Q: What does DFT (PBEsol) give for ScGaF6 (Fm-3m)?
A: The G_Hill is 49.27 GPa, the VRH Young's modulus is 128.1 GPa, the stiffness matrix element C11 is 266.1 GPa, the stiffness matrix element C12 is 27.50 GPa and the stiffness matrix element C44 is 24.60 GPa.

Task: estimate the HLE16 result for In2AsPSe6Te2 (P1) (remark: doubtful).
Answer: average electron effective mass 0.74 m0

Task: estimate the DFT (PBEsol) result for TaVNb2W2C6 (Amm2).
Answer: average volume per atom 10.4 A^3/atom

Task: estimate the DFT (r2SCAN) result for Ti2Rh (I4/mmm) (-2% uniaxial strain along [001]) (remark: without LO-TO splitting).
Answer: maximum zone-center phonon frequency (no LO-TO splitting) 356 cm⁻¹

When InN (P63mc) is measured, the volume is 15.39 Å³/atom (diffraction).
Q: What does DFT (PBEsol) give for zinc-blende InN?
A: The average volume per atom is 15.5 A^3/atom.

Q: What does hybrid DFT (HSE06) give for beta1-Ni3Si (-1% axial strain in the [110] direction)?
A: The electronic density of states near the Fermi level (within about 0.2 eV) is 0.331 states/eV per atom, the average electron speed at the Fermi level is 1.979 10⁵ m/s, the E_strain is 0.962 meV atom⁻¹ and the uniaxial normal stress (compression negative) is -3.103 GPa.

Task: estimate the DFT (PBEsol) result for SiGe (P63mc) (biaxial ε∥ = -0.5%, (10-10) plane).
Answer: E_strain 0.625 meV atom⁻¹ and avg. in-plane stress (+ = tension) -0.950 GPa

In experiments on CdO (Fm-3m), the highest zone-centre phonon is 262 cm⁻¹ (rocksalt, infrared measurements).
Task: estimate the DFT (r2SCAN) result for CdO (Fm-3m) (remark: without LO-TO splitting).
Answer: maximum zone-center phonon frequency (no LO-TO splitting) 264 cm⁻¹

Q: What does DFT (PBEsol) give for stannite-type Cu2ZnSnSe4 (-2.4% axial strain in the [110] direction)?
A: The lowest optical-branch frequency at the BZ center (negative for an imaginary mode) is 55.68 cm⁻¹.

Task: estimate the DFT (PBEsol) result for LaAuGa6 (P4/mmm) (at 20 GPa).
Answer: lowest optical-branch frequency at the BZ center (negative for an imaginary mode) 43.88 cm⁻¹

Task: estimate the AM05 result for YGe (P21/m).
Answer: electronic density of states near the Fermi level (within about 0.4 eV) 0.508 states/eV per atom

Task: estimate the DFT (r2SCAN) result for In4SbP3 (Cm) (remark: doubtful: the gap is so narrow that the bands may be crossed or inverted).
Answer: calculated min. direct gap 0.144 eV